Benchmark for Sr2Sc2(B2O5)(BO3)2 (P-1)

### Volume
| source | value | notes |
|---|---|---|
| r²SCAN0 | 11.47 Å³/atom | calculated |
| GGA-PBE | 11.95 Å³/atom | calculated |
| r²SCAN | 11.61 Å³/atom | calculated |
| r²SCAN+rVV10 | 11.47 Å³/atom | calculated |
| expt. | 11.60 Å³/atom | diffraction |